Computed values

According to PET-OMat-S (machine-learned potential), Al₂AsP (P-4m2, tetragonal) has a mixing enthalpy with respect to F-43m AlAs and F-43m AlP of 6.665 meV atom⁻¹.
According to PBE+D3, an ultrathin sheet of GaInS₂ (P-3m1, trigonal) (1 layer) (remark: doubtful) has an ionization potential (IP) of 6.64 eV.
According to DFT-LDA, Mo_Ti in TaTiSi₄ (F222, orthorhombic) (1 in 6) has a DOS near EF (about ±0.4 eV) of 0.317 states/eV per atom.
According to PET-OMAD-S (machine-learned potential), NaScZn4N4 (P2/m) has a Hill-averaged shear modulus GH of 79.17 GPa, a VRH Young's modulus of 196.4 GPa, a Hill-averaged Poisson ratio of 0.240, a polycrystalline P-wave velocity of 6.378 km s⁻¹, a S-wave velocity of the polycrystalline material of 3.728 km s⁻¹ and a θD^el of 549.5 K.
At the MACE-MPA-0 (machine-learned potential) level, MgZn5GaAl3O12 (Cm) shows a S-wave velocity of the polycrystalline material of 3.317 km s⁻¹ and a θD^el of 498.4 K.
At the DFT (r2SCAN) level, Au_Mg (site 2 of 3) in GaMg₆LiO₈ (P4/mmm, tetragonal) (1 in 12) shows a theoretical largest Eg near the Fermi energy of 1.054 eV and a theoretical energy gap between occupied and unoccupied states of 0.169 eV.
At the DFT (PBE) level, Fe substituting for Ag in Ag (Fm-3m) (12.5% Fe) shows a cell length a of 4.110 angstrom, an average bond length at the dopant site (12 nearest neighbors) of 2.907 angstrom and a relative change in mean atomic volume of -2.658 %.
According to DFT (PBEsol), the (11-20) surface of In₃NPAs (P3m1, trigonal) (4.0 Å film) has a theoretical Eg of 1.53 eV.
At the DFT (PBEsol) level, the (001) surface of scheelite HfGeO₄ (7.9 Å film) shows an avg. NN distance rNN of 1.845 angstrom, an extent of the slab's atomic coordinates along the surface normal of 7.038 angstrom and a shortest interatomic distance of 1.793 angstrom.
At the DFT (PBE) level, Ti₂Hf₂CN (Cmmm, orthorhombic) shows an atomic volume of 14.4 A^3/atom.
At the DFT (r2SCAN) level, SnGeO4 (I41md) (remark: doubtful: it includes the strain energy of another functional's geometry) shows a formation enthalpy of -1.85 eV/atom.
According to DFT-LDA, the (11-20) surface of CsAsF6 (R-3) (3.7 Å film) has an electron affinity (EA) of 3.65 eV.
At the DFT (r2SCAN) level, the (100) surface of MoW₂Ge₂Si₄ (Fmm2, orthorhombic) (4.6 Å film) shows a DOS near EF (about ±0.2 eV) of 0.507 states/eV per atom.
According to PBE+D3(BJ), the (010) surface of Al₅Cu₃Ag₂ (C2/m, monoclinic) (6.2 Å film) has a DOS near EF (about ±0.2 eV) of 0.373 states/eV per atom.
According to TPSS, N_C (3-fold site) in ZrSiC₂ (P6₃mc, hexagonal) (6.25% N) has a theoretical largest Eg near the Fermi energy of 0.859 eV and a theoretical energy gap between occupied and unoccupied states of 0.000 eV.
At the SevenNet-l3i5 (machine-learned potential) level, SnMg₂S₃ (Immm, orthorhombic) shows a Hill-averaged shear modulus GH of 27.51 GPa, a VRH Young's modulus of 71.47 GPa, a Hill-averaged Poisson ratio of 0.299, a polycrystalline P-wave velocity of 5.159 km s⁻¹, a S-wave velocity of the polycrystalline material of 2.763 km s⁻¹ and a θD^el of 337.1 K.
At the HSE06@PBE level, a neutral O vacancy in Li2O (Fm-3m) (48-atom cell) shows a theoretical largest Eg near the Fermi energy of 3.438 eV and a theoretical energy gap between occupied and unoccupied states of 3.088 eV. Experiment gives undoped Li2O (Fm-3m) a band gap of 8.0 eV.
According to MACE-MPA-0+D3(BJ) (machine-learned potential), an ultrathin sheet of GeP has a formation enthalpy of 0.12 eV/atom.
According to r2SCAN+rVV10, W₂SSe₃ (P3m1, trigonal) has a theoretical largest Eg near the Fermi energy of 1.042 eV and a theoretical energy gap between occupied and unoccupied states of 1.042 eV.
At the r2SCAN+D3(BJ) level, a neutral S vacancy (next to 3 Ti) in TiMoS2Se2 (P3m1) (24-atom cell) shows a DOS near EF (about ±0.4 eV) of 0.219 states/eV per atom.
According to PW91, Si_C (site 2 of 4) in Ta₂HfC₃ (P2/m, monoclinic) (16.7% Si) has a DOS near EF (about ±0.4 eV) of 0.303 states/eV per atom.
According to PET-OMat-S (machine-learned potential), the (11-20) surface of ZnSiPAs (R3m, rhombohedral) (5.7 Å film) has a surface formation energy of 0.65 J m⁻².
According to DFT (PBE), the (001) surface of NiO (Fm-3m) (6.3 Å film) (remark: not the ground state; doubtful) has a DOS near EF (about ±0.2 eV) of 0.832 states/eV per atom and a spin polarization near EF of -13.92 %.
At the DFT (r2SCAN) level, the (100) surface of NbSiAs (P4/nmm, tetragonal) (10.5 Å film) shows a work function Φ of 4.47 eV.